Computed values

monoclinic O2Zr in P21/c by rigid-ion Morse (force field) => energy relative to the fluorite structure -12.64 meV/atom
InGaY2N4 in P-42m by HSE06 => calculated smallest direct gap 1.599 eV
MgN2Si in R3m by LDA (remark: doubtful) => hole mass (harmonic mean over directions) 0.915 m_e
Co2P in Fm-3m by MACE-MPA-0 (machine-learned potential) => energy of formation -0.6 eV/atom; vs experiment: Co2P (anti-PbCl2 type, Pnma): formation enthalpy = -179.9 kJ/mol (from red phosphorus)
PtInTl in F-43m by LDA => energy of formation -0.2 eV/atom
Cl2LuO2Sc in P4mm by optB88-vdW => volume 16 Å³/atom
Hg3S2Se in I-4m2, on the lattice of Cd3S2Se by PBEsol => mean distance to the nearest neighbour 2.549 Å, mean distance from the Hg site to its 4 nearest neighbours 2.564 Å
Ag3Sb in P-6m2, +2% biaxial strain in the (0001) plane by PET-MAD-S 1.6 (machine-learned potential) => energy relative to the unstrained cell 4.326 meV/atom, mean in-plane stress, positive in tension 1.553 GPa
Ti4InAlO2 in P-6m2 by MACE-MPA-0 (machine-learned potential) => bulk modulus 156 GPa
Cd4ZnSe4Te in R3m by Stillinger-Weber (force field) (remark: without LO-TO splitting) => top optical phonon 305 cm-1
I6PbSn, two-dimensional crystal, +4.8% biaxial strain in its plane by HSE06+D3(BJ) => electron affinity 5.1 eV
reidite (O4SiZr) in I41/a, -1% biaxial strain in the (100) plane by rigid-ion Morse (force field) => volume 10 Å³/atom; vs experiment: unstrained O4SiZr (I41/a): volume = 9.81 Å³/atom (diffraction)
AuNaTe in P4/nmm by r²SCAN => lowest optical phonon at the zone centre (negative if imaginary) -51.50 cm⁻¹
PF5 in P63/mmc, +2.25% shear strain between [1-100] and [0001] by HSE06@PBE => calculated smallest direct gap 10.09 eV
ordered Cd0.25Hg0.75Te in P-4m2, +4.5% shear strain between [100] and [001] by WC => energy relative to the unstrained cell 3.800 meV/atom, shear stress 0.820 GPa
ordered Si2.5Ge0.5C2 in Cm, +1% uniaxial strain along [100] by PBEsol => longest distance from Si to its first shell of neighbours 1.978 Å, mean transverse strain -0.198 %
CaC2-type BaO2 by GW (G0W0 from PBE) => calculated band gap 4.0 eV
Pb3HgSnS5 in I4mm, at 1 GPa by PBEsol => change in volume -1.643 %
CrMoN2 in P-3m1, P-3m1 order with 25% unlike pairs by SevenNet-l3i5 (machine-learned potential) (remark: doubtful: the cells may differ in a second way, such as a distortion that only some of them made, so their differences needn't come from the stated change) => volume 9 Å³/atom
CNTaW in Pmm2 by PBEsol => density of states within about 0.2 eV of the Fermi level 0.085 states/eV per atom, shear modulus (Hill average) 271.2 GPa, Young's modulus (Hill average) 658.6 GPa
zinc-blende Sn0.5Ge0.5 by revPBE (remark: doubtful: it includes the strain energy of another functional's geometry) => energy relative to the wurtzite structure -16.68 meV/atom
anatase O2Ti, +1.6% biaxial strain in the (100) plane by r²SCAN => mean electron mass 0.65 m_e; vs experiment: unstrained O2Ti (anatase, I41/amd): electron mass = 1 m_e (approximate)
CoMn3Ni4 in Cmmm by MACE-MPA-0 (machine-learned potential) (remark: doubtful: it relaxed to a cell whose proportions differ from the given one's by over 8%) => lowest optical phonon at the zone centre (negative if imaginary) 114.1 cm⁻¹
Al6SSe5 in Cm by HSE06@PBE => calculated smallest direct gap 2.259 eV
SMoO6 in P4/mmm by PBE => energy of formation -0.9 eV/atom
La2NbO8Ta in C2 by MACE-MPA-0 (machine-learned potential) => volume 14 Å³/atom
L10 FePd by r²SCAN => net moment 1.7 μB/atom; vs experiment: FePd (disordered fcc, Fm-3m): saturation moment per atom = 1.5 μB (298 K, atomically disordered)
RuCo5Cu in P-6m2, +3.6% shear strain between [0001] and [1-100] by PBE => density of states within about 0.4 eV of the Fermi level 1.076 states/eV per atom, spin polarisation near the Fermi level -37.53 %, largest spin moment on one atom 1.655 μB, energy relative to the unstrained cell 3.473 meV/atom, shear stress 2.623 GPa
AlAsGa3P3 in R3m by PBEsol => volume 21 Å³/atom
beta-N4Sn3 by PBE0@PBE => calculated smallest direct gap 1.954 eV; vs experiment: N4Sn3 (γ, spinel, Fd-3m): band gap = 1.55 eV
AlAs6In5 in Cm, -2% uniaxial strain along [010] by PET-OMAD-S (machine-learned potential) => volume 27 Å³/atom
perovskite GeMgO3 in Pnma, -1.5% uniaxial strain along [001] by PBE+D3 => volume 10 Å³/atom; vs experiment: unstrained GeMgO3 (C2/c): volume = 10.88 Å³/atom (293 K, diffraction)